{"compound": "Cr2TcO6", "space_group": "P42/mnm", "method": "r²SCAN+rVV10", "heat of formation [eV per atom]": -2.10}
{"compound": "BaO6SrWZn", "space_group": "F-43m", "method": "r²SCAN", "heat of formation [eV per atom]": -2.69}
{"compound": "NiBe3", "space_group": "P63/mmc", "method": "r²SCAN", "modulus of elasticity in shear [GPa]": 55, "elastic modulus (E) [GPa]": 149}
{"compound": "Ca2Ni5O8", "space_group": "C2/m", "method": "r²SCAN+U", "max. atomic moment [Bohr magnetons]": 1.69, "saturation magnetisation μ_0M_s [T]": 0.29, "magnetic energy difference ΔE = E_other − E_FM (lowest-energy other order) [meV per magnetic atom]": -41}
{"compound": "chromium(III) oxide", "space_group": "R-3c", "method": "r²SCAN+rVV10", "net magnetic moment μ [μB per atom]": 0.00}
{"compound": "O6PbPt2", "space_group": "Pmn21", "system": "non-spin-polarized", "method": "r²SCAN", "ρ [g/cm³]": 9.87, "cohesion energy [eV per atom]": 4.16}
{"compound": "B2 GdRh", "method": "r²SCAN", "heat of formation [eV per atom]": -0.78, "measured": "formation enthalpy = -140 kJ/mol (give or take 0.022, by direct synthesis calorimetry)"}
{"compound": "AlLiO4Si", "space_group": "Pna21", "method": "HSE", "net magnetic moment μ [μB per atom]": 0.00}
{"compound": "CFe8Mn2", "space_group": "Cmmm", "method": "r²SCAN", "max. atomic moment [Bohr magnetons]": 3.01, "saturation magnetisation μ_0M_s [T]": 2.44, "absolute value of the spin polarization at E_F [%]": 58, "magnetic energy difference ΔE = E_other − E_FM (lowest-energy other order) [meV per magnetic atom]": 34}
{"compound": "AgAuHgS2", "space_group": "P21", "method": "r²SCAN", "net magnetic moment μ [μB per atom]": 0.00}
{"compound": "europium orthotantalate", "space_group": "I41/a", "method": "GGA-PBEsol", "Hubbard-I f-to-conduction-band excitation energy [eV]": 8.5}
{"compound": "GdLiSrTe3", "space_group": "Cmcm", "method": "GGA-PBE", "net magnetic moment μ [μB per atom]": 0.00}
{"compound": "LiCu3O3", "space_group": "P4/nmm", "method": "r²SCAN", "heat of formation [eV per atom]": -0.97}
{"compound": "ClMoO4Sm", "space_group": "C2/m", "method": "r²SCAN", "remark": "4f moments left out", "net magnetic moment μ [μB per atom]": 0.00}
{"compound": "cuprous bromide", "space_group": "P63/mmc", "method": "r²SCAN+D4", "net magnetic moment μ [μB per atom]": 0.00}
{"compound": "Sr4SiI4", "space_group": "P21/m", "method": "HSE06 under pressure (with r²SCAN+rVV10's cells and pressures)", "HSE06 minimum direct gap deformation potential dE_g^dir/d ln V [eV]": 1.40}
{"compound": "Nb2OsSb7", "space_group": "I4/mmm", "method": "r²SCAN", "heat of formation [eV per atom]": -0.07}
{"compound": "CaF6Ge", "space_group": "Imma", "method": "HSE", "theoretical direct gap E_g^dir [eV]": 6.87}
{"compound": "Sc2Co2In", "space_group": "P4/mbm", "method": "r²SCAN", "modulus of elasticity in shear [GPa]": 44, "elastic modulus (E) [GPa]": 113}
{"compound": "Mn2NaO6Sc", "space_group": "P21/m", "method": "r²SCAN", "ρ [g/cm³]": 4.83, "cohesion energy [eV per atom]": 5.31}
{"compound": "LaP2Se6Tl", "space_group": "P21", "method": "r²SCAN+rVV10", "net magnetic moment μ [μB per atom]": 0.00}
{"compound": "CuS2Tm", "space_group": "Pnma", "method": "r²SCAN", "heat of formation [eV per atom]": -1.61}
{"compound": "Mn2O6PbTh", "space_group": "Pmc21", "method": "PBE+U", "max. atomic moment [Bohr magnetons]": 3.56, "saturation magnetisation μ_0M_s [T]": 0.73, "absolute value of the spin polarization at E_F [%]": 100, "magnetic energy difference ΔE = E_other − E_FM (lowest-energy other order) [meV per magnetic atom]": 32}
{"compound": "Dy2SiTe", "space_group": "Pm", "method": "r²SCAN", "Dy-d PDOS at E_F [per eV per Dy atom]": 0.20}